Calculated properties

DFT (r2SCAN) run on Sc2WC2 (C2/c) finished: volume = 14.0 Å³ per atom
N12 run on trigonal TaAlSi (P3₂12) finished: volume = 15.2 Å³ per atom
r2SCAN+D3(BJ) run on triclinic Bi₃SbS₄Br₄ (P1) finished: volume = 27.9 Å³ per atom
r2SCAN+D3(BJ) run on monoclinic PdSnTe₄ (C2/m) finished: volume = 28.5 Å³ per atom
PET-MAD-S 1.6 (machine-learned potential) run on tetragonal Ba₈Ge₂AsP (I4/mmm) finished: volume = 40.9 Å³ per atom
hybrid DFT (HSE06) run on Mn4HgSTe4 (R3m) (remark: not the ground state) finished: volume = 31.2 Å³ per atom
WC run on trigonal Ba₃Ag₂Cd₂As₄ (P3̄m1) finished: volume = 26.7 Å³ per atom
hybrid DFT (HSE06) run on monoclinic Cd₂HgSe₃ (Cc) finished: volume = 29.2 Å³ per atom
DFT-PBEsol run on cubic indium mononitride, (001) biaxial strain, ε = +2.4% finished: volume = 15.7 Å³ per atom [experiment: unstrained InN (P63mc): volume = 15.39 Å³/atom (diffraction)]
DFT-PBEsol run on rhombohedral MnVF₆ (R3̄) finished: volume = 12.8 Å³ per atom
DFT-PBEsol run on rhombohedral HgHfN₂ (R3̄m) finished: volume = 14.7 Å³ per atom
hybrid DFT (HSE06) run on orthorhombic TaNi₅ (Cmmm), (001) biaxial strain, ε = -1.5% finished: volume = 11.3 Å³ per atom
hybrid DFT (HSE06) run on TaAgAl (Imma) finished: volume = 16.3 Å³ per atom
MS0 run on cubic NbRh₃ (Pm3̄m) finished: volume = 14.3 Å³ per atom [experiment: volume = 14.43 Å³/atom (diffraction)]
DFT-PBEsol run on tetragonal LaFe₂C₂ (I4/mmm), (001) biaxial strain, ε = +3% finished: volume = 12.3 Å³ per atom
hybrid DFT (HSE06) run on tetragonal ZnRh₃ (I4/mmm) finished: volume = 13.5 Å³ per atom
DFT (r2SCAN) run on monoclinic Al₂CrN₃ (C2/m) finished: volume = 8.5 Å³ per atom
BEEF-vdW run on monoclinic SbNO (Cc), (001) biaxial strain, ε = +0.5% finished: volume = 20.9 Å³ per atom
PET-OMat-S (machine-learned potential) run on tetragonal Nb₃IrRu₂ (P4/mmm) finished: volume = 16.2 Å³ per atom
SCAN+rVV10 run on orthorhombic ordered Si₀.₅Ge₀.₅Cl₂ (Pmn2₁) finished: volume = 27.7 Å³ per atom
SevenNet-0 (machine-learned potential) run on YbNi4Cd (F-43m) finished: volume = 14.0 Å³ per atom
PET-OMat-S (machine-learned potential) run on ScV3N4 (Cmmm) finished: volume = 9.4 Å³ per atom
DFT (LDA) run on tetragonal ScTiNi₄Al₂ (P4/mmm) finished: volume = 12.5 Å³ per atom
TM run on MgCd3F8 (Immm) finished: volume = 14.2 Å³ per atom
DFT (r2SCAN) run on trigonal CTiV (P3̄m1), superlattice period 4 + 4 finished: volume = 11.9 Å³ per atom
DFT (r2SCAN) run on orthorhombic GaAl₂B₂Sb₅ (Imm2) finished: volume = 24.5 Å³ per atom
vdW-DF3-opt2 run on rhombohedral tellurium disulfide (R3̄m) finished: volume = 24.8 Å³ per atom
MACE-MPA-0 (machine-learned potential) run on hexagonal KCuS (P6₃/mmc) finished: volume = 22.5 Å³ per atom
DFT (r2SCAN) run on orthorhombic SrCaMgAsSb (Cmc2₁) finished: volume = 29.7 Å³ per atom
DFT (r2SCAN) run on triclinic KB₃S₅ (P1) finished: volume = 20.9 Å³ per atom
DFT (LDA) run on tetragonal TiCoAl₅ (P4/mmm) finished: volume = 14.6 Å³ per atom
DFT (r2SCAN) run on MgSc2Cd (P4/mmm) finished: volume = 22.3 Å³ per atom